GGA-PBE gives ordered In0.5Ga0.5Bi (11-20) (P3m1) (7.0 Å thick) a mean NN distance of 2.823 Å, a slab thickness between the outermost nuclei of 5.346 Å and a minimum nearest-neighbour distance of 2.764 Å.

GGA-PBEsol gives Ge4S2SeTe (Cm) a lowest Γ-point phonon frequency excluding acoustic modes (imaginary reported as negative) of 36.42 cm^-1.

GGA-PBEsol predicts that AgMg2GaSe2S2 (Pmn2_1) has an atomic volume of 23 A^3/atom.

GGA-PBE predicts that Mn_Fe in iron pyrite (ferrous disulfide) (1 out of 8) has a calculated widest band gap in the vicinity of the Fermi level of 0.274 eV and a calculated HOMO-LUMO gap of 0.274 eV.

GGA-PBEsol predicts that monoclinic zirconium(IV) oxide (001) (P2_1/c) (7.8 Å thick) has a surface energy σ of 1.4 J m⁻². As measured, ZrO2 (monoclinic, P21/c) has a mean surface energy of 3.4 J/m² (surface enthalpy, anhydrous surface, averaged over facets, calorimetry on nanoparticles).

r²SCAN gives N substituting for O (site 3 of 4) in Y2TaNbO8 (P2) (6.25% N) (remark: doubtful) a largest local magnetic moment (spin contribution) of 0.532 Bohr magnetons.

vdW-DF-cx predicts that the (11-20) surface of Ga2AlAsSb2 (P3m1) (4.3 Å film) has an EA of 3.9 eV.

PBE+D4 gives an ultrathin sheet of Cd2In2O5 (P-3m1) (1L) a calculated minimum direct energy gap of 0.974 eV.

GGA-PBEsol gives ordered RbBSe0.5S2.5 (P2_1) an atomic volume of 23 A^3/atom.

HSE06@PBE predicts that a sheet of claudetite (As2O3) (P21/c) (2 layers) has an ionization potential of 6.9 eV.

r²SCAN gives Hf3CN2 (001) (Immm) (9.6 Å thick) a surface energy σ of 2.7 J m⁻².

GGA-PBEsol gives ordered In0.5Al0.5P0.5Sb0.5 (11-20) (R3m) (4.3 Å thick) an EA of 3.7 eV.

PET-OMat-S+D3(BJ) (machine-learned potential) gives HfGe2N4 (Fd-3m) an atomic volume of 11 A^3/atom.

GGA-PBE predicts that the (010) surface of alpha-HGaO2 (Pnma) (7.4 Å film) has a calculated minimum direct energy gap of 2.576 eV. In experiments on HGaO2 (Pnma), the band gap is 4.9 eV (nanostructure, UV-vis absorption).

GGA-PBE predicts that W2Ag (Fmmm) has a density of states within about 0.2 eV of the Fermi energy of 0.726 states/eV per atom and an average electron speed at the Fermi level of 4.974 10⁵ m/s.

LDA gives ordered ZrSi0.5Ge0.5 (010) (P2_1/m) (7.7 Å thick) a density of states within about 0.2 eV of the Fermi energy of 0.532 states/eV per atom.

r²SCAN gives SrCo2As2 (I4/mmm) (remark: doubtful: it includes the strain energy of another functional's geometry) a formation energy from the elements of -0.6 eV/atom.

r²SCAN predicts that LuYO3 (Cm) has a formation energy from the elements of -3.8 eV/atom.

LDA gives a (110)-oriented surface of GeSe2 (germanium(IV) selenide) (I-42d) (12.8 Å thick) (remark: doubtful: it includes the strain energy of another functional's geometry) a surface energy σ of 0.6 J m⁻².

PBE+D3 gives Na_i^{×} in Na2Cd3S4 (P-43m) (36-atom cell, chemical potentials of the pure elements) (remark: doubtful: it includes the strain energy of another functional's geometry) a formation enthalpy of -0.3 eV.

LAK gives a neutral Hg vacancy (site 1 of 2) in CdHg2Se3 (P3m1) (24-atom cell) (remark: doubtful: the moment doesn't fit the electron count, so bands are partly filled on this k-mesh) a total magnetic moment per cell of 0.910 Bohr magnetons and a largest local magnetic moment (spin contribution) of 0.092 Bohr magnetons.

PET-OMat-S (machine-learned potential) gives CaSiGe (R3m) a lowest Γ-point phonon frequency excluding acoustic modes (imaginary reported as negative) of 140.8 cm^-1.

GGA-PBE gives Ga_Hg (site 1 of 2) in Hg5In2Te8 (I-4m2) (1 out of 10) (remark: doubtful: it includes the strain energy of another functional's geometry) a substitution energy E_sub of 0.0 eV.

revPBE gives ordered In0.5Ga0.25Al0.25Sb (11-20) (R3m) (9.1 Å thick) a calculated E_gap of 0.9 eV.

PET-MAD-S 1.6 (machine-learned potential) gives ThAs (thorium monoarsenide) (Fm-3m) an atomic volume of 27 A^3/atom. As measured, it has a volume of 26.62 Å³/atom (diffraction).

rigid-ion Morse (force field) gives Mg2Ge3O8 (C2/m) a lowest Γ-point phonon frequency excluding acoustic modes (imaginary reported as negative) of 165.0 cm^-1.

MACE-MPA-0 (machine-learned potential) gives RhGe (Pnma) an atomic volume of 15 A^3/atom. In the lab, it shows a volume of 15.01 Å³/atom (diffraction).

LDA predicts that B substituting for Zn in ZnCdTe2 (P-4m2) (1 in 8) has a substitution energy E_sub of 3.4 eV.

GGA-PBEsol gives SnPbZrTiO6 (Imm2) an average distance between Sn and its 8 nearest neighbours of 2.632 Å.

r2SCAN+rVV10 gives ordered InTe0.5Se0.5 (R3m) a hole conductivity effective mass (directional harmonic mean) of 0.120 m_e.

PET-OMAD-S+D3(BJ) (machine-learned potential) predicts that an ultrathin sheet of m-gallium monotelluride (1L) has a cleavage energy Ecl of 0.5 J m⁻².

GGA-PBEsol predicts that Na_Hf in HfMoN2 (P3m1) (1 out of 9) has a length of lattice vector a of 2.970 Å, a unit-cell parameter c of 5.494 Å, a mean distance between the dopant and its 6 nearest neighbours of 2.307 Å and a volumetric strain based on volume per atom of -0.382 %.